{"compound": "CoFe2Pt", "space_group": "P4/mmm", "method": "r²SCAN", "magnetic moment [μ_B/atom]": 0.0}
{"compound": "AsPtSb", "space_group": "P2_13", "method": "r2SCAN+rVV10", "ΔEf [eV atom⁻¹]": -0.5}
{"compound": "MgCdS2", "space_group": "R3m", "method": "HSE06+D3", "ΔEf [eV atom⁻¹]": -1.2}
{"compound": "AgBiTi2O6", "space_group": "R3", "method": "HSE06", "theoretical E_gap [eV]": 3.6}
{"compound": "CdIn", "space_group": "I4_1/a", "system": "(431)-oriented surface", "method": "r²SCAN", "remark": "perhaps lowered by a distortion", "surface energy per unit area [J/m^2]": 0.4}
{"compound": "AlHf4Se8", "space_group": "F-43m", "method": "r2SCAN, with independent particles", "Im(ñ) of the film at 193 nm": 2.14, "real part of the film's complex refractive index at 193 nm": 2.53, "thickness for OD 3 at 193 nm [nm]": 48}
{"compound": "AlGaO3", "space_group": "I-4m2", "method": "DD-RSH-CAM with spin-orbit coupling", "theoretical E_gap [eV]": 6.6, "experiment": "AlGaO3 (alloy, R-3c): band gap 6.45 eV (film, XPS energy-loss onset)"}
{"compound": "BeGeN2", "space_group": "Pmc21", "method": "r²SCAN", "ΔEf [eV atom⁻¹]": -0.8}